Computed values

Ba2LaCu3O7 (space group Pmmm) (at 10 GPa) was studied in GGA-PBEsol, where its atomic volume equals 12.6 Å³/atom.
CSiTaW (space group C2/m) (+2.4% biaxial strain in the (001) plane) was studied in SCAN, where its atomic volume equals 13.3 Å³/atom.
Within LDA, CaMgF4 (calcium magnesium fluoride) (space group Cmmm) (+2.4% uniaxial strain along [100]) is found to have an atomic volume of 13.1 Å³/atom.
ordered Hg0.25Zn0.75Se (space group P3m1) was studied in GGA-PBE, where its atomic volume equals 25.3 Å³/atom.
ordered In0.5Al0.5P (space group P-4m2) (-0.5% biaxial strain in the (001) plane) was studied in GGA-PBE, where its atomic volume equals 23.3 Å³/atom.
Within PET-OMat-S (machine-learned potential), Mn2Co2N (space group P4/mmm) (+1% biaxial strain in the (110) plane) is found to have an atomic volume of 10.8 Å³/atom.
Within vdW-DF2, YOI (yttrium oxyiodide) (space group P4/nmm) is found to have an atomic volume of 26.1 Å³/atom.
Within GGA-PBE, ordered Ge0.5Si0.5O2 (space group P6_3) (at 9 GPa) is found to have an atomic volume of 14.6 Å³/atom.
Hg4Sn2S5Te (space group P3m1) was studied in LDA, where its atomic volume equals 21.8 Å³/atom.
Cu2Cd intermetallic (space group P6_3/mmc) (+1% uniaxial strain along [11-20]) was studied in GGA-PBEsol, where its atomic volume equals 14.2 Å³/atom.
Ba2SrTi3O9 (space group Cmmm) (-1.6% uniaxial strain along [100]) was studied in SevenNet-l3i5 (machine-learned potential), where its atomic volume equals 12.7 Å³/atom.
Within LDA, PbMgS2 (lead magnesium sulfide) (space group R3m) (at 6 GPa) is found to have an atomic volume of 24.5 Å³/atom.
CaB6 (calcium hexaboride) (space group Pm-3m) (-1.5% uniaxial strain along [001]) was studied in GGA-PBE, where its atomic volume equals 10.0 Å³/atom. Experimentally, unstrained CaB6 (Pm-3m) has a volume of 10.21 Å³/atom (diffraction).
Within LAK, ordered Hf0.5Zr0.25Ti0.25N (space group P2/m) (+2% biaxial strain in the (001) plane) is found to have an atomic volume of 11.8 Å³/atom.
Within PET-OMat-S (machine-learned potential), wurtzite aluminum antimonide is found to have an atomic volume of 30.2 Å³/atom. Measurements on AlSb (F-43m) find a volume of 28.86 Å³/atom (diffraction).
Within LDA, ordered Si0.125Ge0.875 (space group P3m1) is found to have an atomic volume of 22.2 Å³/atom.
ordered PbCdSe0.5Te1.5 (space group Pmmm) was studied in GGA-PBEsol, where its atomic volume equals 29.0 Å³/atom.
Nb2S5 (niobium sulfide) (space group I4/mmm) was studied in LDA, where its atomic volume equals 33.1 Å³/atom.
Within LDA, Sr2HfSnO6 (strontium hafnium tin oxide) (space group I4/m) is found to have an atomic volume of 13.0 Å³/atom.
Within PET-OMat-S (machine-learned potential), BaAgBi intermetallic (space group P6_3/mmc) is found to have an atomic volume of 34.4 Å³/atom. Experiment gives BaAgBi (P63/mmc) a volume of 32.17 Å³/atom (293 K, diffraction).
GeO2 (germania) (space group Pccn) (+3% biaxial strain in the (001) plane) was studied in PET-OMAD-S+D3(BJ) (machine-learned potential), where its atomic volume equals 16.2 Å³/atom. When unstrained GeO2 (P42/mnm) is measured, the volume is 9.21 Å³/atom (diffraction).
Within PW91, B2 CoAl (space group Pm-3m) is found to have an atomic volume of 11.6 Å³/atom.
Hg3PtSe3Te (space group P4/mmm) was studied in GGA-PBEsol, where its atomic volume equals 22.4 Å³/atom.
Within GGA-PBEsol, W2MoO9 (space group Cmmm) (-1.5% biaxial strain in the (001) plane) is found to have an atomic volume of 14.6 Å³/atom.